PET-OMat-S (machine-learned potential) predicts that hexagonal Pt3Sn (#194) has a cell volume per atom of 17 A^3/atom. In experiments on Pt3Sn (Pm-3m), the volume is 16.00 Å³/atom (diffraction).
PBEsol predicts that triclinic ZrTiMoO6 (#1) has a calculated E_gap of 0.0 eV.
OFR2 gives a neutral Nb vacancy in PbNbO3 (Pm-3m) (40-atom cell) an average DOS within approximately ±0.4 eV of the Fermi level of 0.262 states/eV per atom.
HSE06 gives tetragonal AlZrTaO6 (#102) a calculated E_gap of 4.5 eV.
AM05 predicts that a monoclinic Cs4RhO4(010) slab (#12) (13.2 Å film) has a maximum atom-resolved spin moment of 1.478 μ_B.
BLYP gives an orthorhombic HfMoN2(100) slab (#62) (10.9 Å film) (remark: doubtful: it includes the strain energy of another functional's geometry) a surface energy γ of 2.5 J/m².
r2SCAN predicts that a tetragonal Ir4CuAl5(110) slab (#123) (6.3 Å film) has a surface energy γ of 2.0 J/m².
HSEsol gives a tetragonal LiMgBN2(100) slab (#119) (15.1 Å film) an electron affinity χ of 1.9 eV.
r2SCAN gives a neutral C vacancy in monoclinic Y6C2N (#12) (36-atom cell) a mean outward NN displacement Δr around the defect of 0.097 angstrom and a max. displacement of host atoms of 0.113 angstrom.
r2SCAN predicts that a neutral Ga vacancy (site 1 of 3) in monoclinic ordered In0.5Ga0.375Al0.125As (#6) (32-atom cell) has a mean outward NN displacement Δr around the defect of -0.236 angstrom and a max. displacement of host atoms of 0.465 angstrom.
rev-vdW-DF2 predicts that neutral antisite Ti on the Ir sublattice in trigonal TiIrSi (#157) (27-atom cell) (remark: doubtful: the average over energy may be far from the value at the Fermi level itself, and can even change the other way) has an average DOS within approximately ±0.4 eV of the Fermi level of 0.626 states/eV per atom.
sX-LDA gives orthorhombic InSb3S6 (#36) a calculated E_gap of 1.7 eV.
r2SCAN gives Al substituting for Zn in V7Zn (R-3m) (1 in 4) an average DOS within approximately ±0.4 eV of the Fermi level of 1.163 states/eV per atom.
PBEsol predicts that tetragonal MgNbZn2 (#123) has a cell volume per atom of 16 A^3/atom.
r2SCAN predicts that the (11-20) surface of Fe5Pt (R-3m) (7.7 Å film) (remark: not the ground state) has a WF of 4.0 eV.
r2SCAN predicts that substitutional La on the Ba site (9-fold site) in trigonal Ba3MnSb2O6 (#147) (1 in 9) has an a-axis length of 5.843 angstrom, a c-axis lattice parameter of 6.982 angstrom, a mean distance between the dopant and its 9 nearest neighbours of 2.735 angstrom and an atomic volume change ΔΩ/Ω0 of -1.226 %.